{"compound": "trirutile-type MgO6Ta2", "system": "Pt_Mg, 1 out of 4", "method": "HSE06", "calculated largest spacing between adjacent energy levels near the Fermi level [eV]": 2.183, "calculated energy separation between the highest filled and lowest empty states [eV]": 2.183, "expt.": "MgO6Ta2 (P42/mnm): optical gap = 4.28 eV (at an unstated temperature, from the absorption edge in transmission, on a single crystal)"}
{"compound": "ThCoSb", "space_group": "F-43m", "system": "Rh substituting for Co, 1 in 8", "method": "HSE06", "calculated largest spacing between adjacent energy levels near the Fermi level [eV]": 1.114, "calculated energy separation between the highest filled and lowest empty states [eV]": 1.114}
{"compound": "ordered ZnSe0.75Te0.25", "space_group": "Pmm2", "method": "HSE06+D3(BJ)", "calculated largest spacing between adjacent energy levels near the Fermi level [eV]": 2.174, "calculated energy separation between the highest filled and lowest empty states [eV]": 2.174}
{"compound": "LiCd2AlSe4", "space_group": "I-4", "system": "neutral Li-on-Cd antisite (site 2 of 2), 40-atom cell", "method": "r2SCAN", "calculated largest spacing between adjacent energy levels near the Fermi level [eV]": 2.328, "calculated energy separation between the highest filled and lowest empty states [eV]": 0.000}
{"compound": "Br6CsSbSr", "space_group": "P312", "system": "neutral v_Br, periodic cell with 27 atoms", "method": "HSE06", "calculated largest spacing between adjacent energy levels near the Fermi level [eV]": 1.897, "calculated energy separation between the highest filled and lowest empty states [eV]": 1.897, "net spin magnetic moment per cell [μ_B]": 1, "largest local magnetic moment (spin contribution) [μ_B]": 0.569}
{"compound": "tetragonal scheelite BiO4V", "space_group": "I41/a", "system": "Cd_V, 1 out of 4", "method": "TPSSh", "remark": "doubtful: a hybrid seldom loses a moment, so this one has probably kept a false state from its start", "calculated largest spacing between adjacent energy levels near the Fermi level [eV]": 1.097, "calculated energy separation between the highest filled and lowest empty states [eV]": 0.000, "net spin magnetic moment per cell [μ_B]": 0.000, "largest local magnetic moment (spin contribution) [μ_B]": 0.000}
{"compound": "chalcopyrite CuInS2", "system": "As_S, 1 out of 16", "method": "HSE06", "calculated largest spacing between adjacent energy levels near the Fermi level [eV]": 0.842, "calculated energy separation between the highest filled and lowest empty states [eV]": 0.000, "expt.": "undoped CuInS2 (tetragonal, I-42d): band gap = 1.5 eV (direct)"}
{"compound": "S4Se2Zr3", "space_group": "P-3m1", "method": "DD-r2SCANH", "calculated largest spacing between adjacent energy levels near the Fermi level [eV]": 1.458, "calculated energy separation between the highest filled and lowest empty states [eV]": 1.458}